At the LDA level, orthorhombic Ca$_2$ThS$_4$ (space group Cmmm, no. 65) (-1.5% uniaxial strain along [001]) shows a mean atomic volume of 25.5 Å3/atom.
According to rVV10, TlNbOBr4 (space group C2) (at 4 GPa) has a mean atomic volume of 24.4 Å3/atom.
At the r²SCAN+D3(BJ) level, rhombohedral TiSnPtS$_6$ (space group R3, no. 146) (+1.2% biaxial strain in the (0001) plane) shows a mean atomic volume of 21.0 Å3/atom.
At the PBEsol level, orthorhombic In$_2$S$_2$Se (space group Imm2, no. 44) shows a mean atomic volume of 26.5 Å3/atom.
According to GFN1-xTB (tight binding), CuPt-ordered In$_{0.5}$Ga$_{0.5}$P (space group R3m, no. 160) (+1% biaxial strain in the (10-10) plane) has a mean atomic volume of 24.4 Å3/atom.
At the r²SCAN+D4 level, monoclinic LiO (lithium peroxide) (space group C2/m, no. 12) shows a mean atomic volume of 8.7 Å3/atom. Experimentally, LiO (P63/mmc) has a volume of 8.37 Å³/atom (diffraction).
At the r²SCAN-L level, cubic VFeCoGe (space group F$\bar{4}$3m, no. 216) shows a mean atomic volume of 11.8 Å3/atom.
At the LDA level, MoOBr2I2 (space group C2/m) (-0.75% biaxial strain in the (001) plane) shows a mean atomic volume of 25.5 Å3/atom.
At the HSE06 level, Rb2Mg2H4ClF (space group I4/mmm) shows a mean atomic volume of 16.2 Å3/atom.
At the Stillinger-Weber (force field) level, trigonal ordered Cd$_{0.25}$Zn$_{0.75}$Se$_{0.75}$Te$_{0.25}$ (space group P3m1, no. 156) (+0.75% uniaxial strain along [11-20]) shows a mean atomic volume of 25.3 Å3/atom.
At the OFR2 level, hexagonal TiPdAl (space group P6$_3$/mmc, no. 194) (-1% biaxial strain in the (0001) plane) shows a mean atomic volume of 14.9 Å3/atom.
At the HSE06 level, V2MoAu (space group P4/mmm) shows a mean atomic volume of 14.7 Å3/atom.
At the optB88-vdW level, orthorhombic InB$_4$N$_3$P$_2$ (space group Imm2, no. 44) shows a mean atomic volume of 10.3 Å3/atom.
According to PET-OMAD-S (machine-learned potential), hexagonal ScTiIr (space group P$\bar{6}$2m, no. 189) has a mean atomic volume of 17.6 Å3/atom.
At the HSE06 level, D1a WNi$_4$ shows a mean atomic volume of 11.3 Å3/atom. Experiment gives it a volume of 11.67 Å³/atom (diffraction).
According to LDA, monoclinic Hf$_2$ThO$_3$I$_6$ (space group Cm, no. 8) has a mean atomic volume of 24.1 Å3/atom.